Simulation summary

At the DFT (LDA) level, Sc2InAl2N5 [R-3m] shows an electron effective mass m* of 0.53 m0.
At the DFT-PBEsol level, Sr2Ga3Al5 [P2] ([001] axis strained uniaxially by -2.4%) shows a volume per atom of 21.1 A^3/atom.
According to DFT-PBEsol, CeCdCuO4 [I4mm] has a density of states N(E) averaged over approximately EF ± 0.2 eV of 0.161 states/eV per atom.
According to DFT-PBE, NbWMo [P3m1] (P = 2 GPa) has a volume per atom of 16.4 A^3/atom.
According to DFT (r2SCAN), RbV2O5 [Pmmn] (remark: doubtful) has a mh* (harmonic average over directions) of 4.769 m0.
According to GW (G0W0@PBE), zinc blende tin carbide (P = 12 GPa) has a calculated smallest valence-to-conduction band gap at the same k-point of 1.589 eV.
At the DFT-PBEsol level, BaCaHfZrO6 [I-4] (-1% isotropic strain within the (100) plane) shows a volume per atom of 13.4 A^3/atom.
At the DFT-PBEsol level, HfSi4Ge5 [Cm] shows a ΔEf of 0.19 eV/atom.
At the PBE+U level, Eu3SrTa4O14 [Immm] shows a magnetic moment of 0.95 μB/atom.
According to DFT-PBE, GeSi2 [C2/m] ([100] axis strained uniaxially by -3%) has a volume per atom of 21.2 A^3/atom.
According to DFT-PBEsol, HgMg3S2Se2 [P3m1] (-1% isotropic strain within the (11-20) plane) has a strain-induced change in total energy of 1.129 meV/atom and an average in-plane stress (tensile positive) of -0.686 GPa.
At the DFT-PBE level, rock salt titanium carbide ([001] axis strained uniaxially by -1%) (remark: without LO-TO splitting) shows a highest phonon wavenumber at q = 0 (without LO–TO splitting) of 541 cm^-1.
According to DFT-PBE, PtPdSi [P-62m] (-1% isotropic strain within the (0001) plane) has a volume per atom of 14.6 A^3/atom.
According to HSE06@PBE, MoWO6 [P4mm] (+0.75% biaxial strain in the (001) plane) has a calculated smallest valence-to-conduction band gap at the same k-point of 1.797 eV.
At the DFT-PBE level, RbNi4In2 [I4/mcm] shows a volume per atom of 18.7 A^3/atom.
According to HSE06@PBE, Sr2HfZrO6 [I4/m] has a calculated energy gap of 5.65 eV.
At the DFT-PBEsol level, TiTa [Cmmm] (+1% isotropic strain within the (001) plane) shows a distance from titanium to the furthest atom in its first coordination sphere of 2.835 Å and a strain perpendicular to the (001) plane of -1.285 %.
At the DFT (LDA) level, half-Heusler ZrPtSn shows a mh* (harmonic average over directions) of 0.442 m0.
At the PBE+D3(BJ) level, zinc blende gallium nitride [F-43m] shows a volume per atom of 12.0 A^3/atom. When GaN (P63mc) is measured, the volume is 11.52 Å³/atom (diffraction).
At the DFT (r2SCAN) level, Ta3AlC2 MAX phase (+2.4% isotropic strain within the (0001) plane) shows a volume per atom of 13.6 A^3/atom. As measured, unstrained Ta3AlC2 (P63/mmc) has a volume of 13.18 Å³/atom (293 K, diffraction).
At the DFT-PBE level, HfTi3Ge2Si6 [P2] (+1.5% biaxial strain in the (001) plane) shows a calculated energy gap of 0.00 eV.
According to vdW-DF-C09, orthorhombic GeS [Pnma] has a volume per atom of 20.1 A^3/atom. Measurements on it find a volume of 20.48 Å³/atom (diffraction).
According to DFT-PBE, PtSn3P2 [P1] (-2.4% biaxial strain parallel to (001), zero out-of-plane strain) has a density of states N(E) averaged over approximately EF ± 0.4 eV of 0.136 states/eV per atom.
At the optB88-vdW level, TaWSe2Te2 [P-6m2] shows a volume per atom of 24.9 A^3/atom.